Calculated properties

At the SevenNet-l3i5 (machine-learned potential) level, Sc3Ga2AlN6 [Cm] (+0.8% biaxial strain in the (100) plane) shows a mean atomic volume of 13 A^3/atom.
When AgCl (Fm-3m) is measured, the volume is 21.33 Å³/atom (diffraction). According to PET-OMAD-S (machine-learned potential), chlorargyrite (silver(I) chloride) has a mean atomic volume of 20 A^3/atom.
As measured, SiO2 (P3221) has a volume of 13.03 Å³/atom (diffraction). According to PBE, SiO2 (silicon dioxide) [I4_1/amd] has a mean atomic volume of 9 A^3/atom.
At the CHGNet 0.3.0 (machine-learned potential) level, Fe3CoNi2 [Pmmm] (at 5 GPa) shows a mean atomic volume of 11 A^3/atom.
At the PET-MAD-S 1.6 (machine-learned potential) level, Al1 Ga3 In2 P6 [Cm] shows a mean atomic volume of 22 A^3/atom.
In experiments on CuTaN2 (R-3m), the volume is 12.38 Å³/atom (293 K, diffraction). At the PBE level, delafossite CuTaN2 [R-3m] shows a mean atomic volume of 13 A^3/atom.
At the MACE-MPA-0 (machine-learned potential) level, Co1 Ru1 [C2/m] (+0.75% strain applied along the [010] axis) shows a mean atomic volume of 12 A^3/atom.
At the PW91 level, Al1 As2 B1 [P3m1] shows a mean atomic volume of 19 A^3/atom.